With vdW-DF, we obtain for 2H-AgNiO2 (P63/mmc) a DOS at EF of 0.522 states/eV per atom, a spin polarization P close to the Fermi level of 73.90 % and a maximum local spin moment of 0.727 μ_B. Experiment gives AgNiO2 (2H hexagonal, charge-ordered sqrt3 x sqrt3 cell, P6322) an ordered moment of 1.522 μB (for Ni, 4 K, neutron powder diffraction).

With LDA, we obtain for a sheet of ZrI2 a heat of formation of -1.30 eV/atom.

Calculations on a sheet of Bi2Sb2Te3Se3 (biaxial strain ε∥ = +0.8%) with PET-OMat-S (machine-learned potential) yield a strain energy of 0.787 meV/atom and an avg. in-plane σ2D (tension > 0) of 0.494 N/m.

With LDA, we obtain for Ta3NbS7Se (P3m1) ((0001) in-plane biaxial strain of -1.5%) (remark: doubtful) an electronic density of states near the Fermi level (within about 0.4 eV) of 0.647 states/eV per atom.

With revPBE, we obtain for LaBrCl2 (Pm) a computed smallest valence-to-conduction band gap at the same k-point of 3.689 eV.

Calculations on LiBiO3 (R-3c) with PBE0@PBE yield a computed E_gap of 2.46 eV. Measurements on LiBiO3 (Pccn) find an optical gap of 1.8 eV (diffuse reflectance).

With HSE06, we obtain for MgCdZn2S4 (P3m1) (+2% biaxial strain in the (0001) plane) a computed E_gap of 2.64 eV.

With PBEsol+D3(BJ), we obtain for CuAgIn5Sn (P4mm) (P = 1.5 GPa) (remark: doubtful) an electronic density of states near the Fermi level (within about 0.2 eV) of 0.352 states/eV per atom.

With r2SCAN, we obtain for NaLiO4 (P2/m) (remark: doubtful: the average over energy may be far from the value at the Fermi level itself, and can even change the other way) an electronic density of states near the Fermi level (within about 0.2 eV) of 0.857 states/eV per atom.

Calculations on In5BN6 (P31m) with PET-MAD-S 1.6 (machine-learned potential) (remark: without LO-TO splitting) yield a highest optical phonon frequency at Γ of 791 cm^-1.

With PBEsol, we obtain for HfSnO4 (Cmmm) (-1% uniaxial deformation along [010]) a V/N of 12.2 Å³/atom.

With PBE, we obtain for BaSrHf2O6 (P4/mmm) ((001) in-plane biaxial strain of -0.8%) a unit cell dimension a of 4.132 Å, a cell length c of 8.363 Å, a density of 7.882 g/cm³, a mean distance to the closest neighbouring atom of 2.240 Å, a shortest Hf–neighbor distance in the first coordination shell of 2.064 Å and a longest Hf–neighbour distance in the first coordination sphere of 2.118 Å.